DFT results

When TaNb2Ru2N5 (P3m1) is calculated with BEEF-vdW, the mean atomic volume is 10.9 A^3/atom.
We ran GGA-PBEsol on HfCu$_2$P$_2$ (P$\bar{3}$m1) and found that its mean atomic volume is 14.8 A^3/atom.
We ran non-SCC DFTB (tight binding) on boron nitride (F$\bar{4}$3m) (+2% [001] uniaxial strain) and found that its mean atomic volume is 6.4 A^3/atom. Experimentally, unstrained BN (F-43m) has a volume of 5.91 Å³/atom (diffraction).
We ran GGA-PBEsol on Ru$_2$W (P6$_3$/mmc) and found that its theoretical energy gap is 0.00 eV.
When MoTa$_4$Hf (P$\bar{1}$) is calculated with WC, the theoretical energy gap is 0.00 eV.
When HgCd$_2$ZnS$_4$ (P$\bar{4}$2m) is calculated with HSE, the mean atomic volume is 24.1 A^3/atom.
We ran r²SCAN on CdCu$_2$SiTeS$_3$ (Cm) and found that its mean atomic volume is 21.1 A^3/atom.
When emplectite BiCuS$_2$ (under uniaxial strain of -2.4% in the [001] direction, other dimensions fixed) is calculated with HSE, the theoretical energy gap is 1.26 eV. Measurements on unstrained BiCuS2 (Pnma) find a band gap of 1.65 eV.